First-principles data

Q: What does r2SCAN+SOC give for CsPo (Pbam) (remark: doubtful: it includes the strain energy of another functional's geometry)?
A: The formation energy from the elements is -0.9 eV per atom.

Q: What does DFT-HSE06 give for MgCd₂Zn₃Te₆ (Cm) ((010) in-plane biaxial strain of -2.25%, no out-of-plane cell relaxation)?
A: The computed electronic band gap is 2.0 eV.

Task: estimate the DFT-r2SCAN result for LuAgO₂ (P6₃/mmc) (applied [0001]–[11̄00] shear of +1.12%).
Answer: strain energy per atom 0.033 meV per atom and shear stress 0.082 GPa

Task: estimate the DFT-HSE06 result for USb₂O₆ (P3̄m1) (remark: doubtful: it includes the strain energy of another functional's geometry).
Answer: formation energy from the elements -2.0 eV per atom

Q: What does DFT-HSE06 give for β-molybdenum monoboride (Cmcm) (+1.6% [010] uniaxial strain, lateral dimensions fixed) (remark: doubtful: the k-mesh, or the interpolation on it, may be too coarse)?
A: The mean density of states in a window of roughly ±0.2 eV centred on E_F is 0.359 states/eV per atom and the mean Fermi speed is 7.128 10⁵ m/s.

Q: What does r2SCAN+D3(BJ) give for C2H6Mg (P21/c)?
A: The average electron effective mass is 0.44 mₑ.

Task: estimate the GLLB-SC result for Al₄ZrGeS₁₀ (Amm2) ((100) in-plane biaxial strain of +1%, no out-of-plane cell relaxation).
Answer: hole conductivity effective mass (directional harmonic mean) 0.592 mₑ

As measured, C3H12GaN (R3m) at ambient pressure has a volume of 9.78 Å³/atom (150 K, diffraction).
Q: What does HSE06+D3 give for C₃H₁₂GaN (R3m) (at 2 GPa)?
A: The cell volume per atom is 8 Å3/atom.

Q: What does DFT-HSE06 give for Zr₃Se (Cmcm) (uniaxial [010] strain of +3%)?
A: The mean density of states in a window of roughly ±0.2 eV centred on E_F is 0.460 states/eV per atom, the strain energy per atom is 9.627 meV per atom and the σ_uniaxial (tensile > 0) is 4.822 GPa.

Q: What does DFT-PBEsol give for IrRh₅Al₈ (P2/m) (under biaxial strain of -1.5% in the (001) plane)?
A: The mean density of states in a window of roughly ±0.4 eV centred on E_F is 0.416 states/eV per atom, the strain energy per atom is 6.299 meV per atom and the mean biaxial stress (tension positive) is -4.606 GPa.

Q: What does PET-OMat-S (machine-learned potential) give for Ti₃VSi₂N₂ (P3̄m1)?
A: The cell volume per atom is 12 Å3/atom.

Task: estimate the DFT (LDA) result for InAl₂As₃ (Imm2).
Answer: hole conductivity effective mass (directional harmonic mean) 0.180 mₑ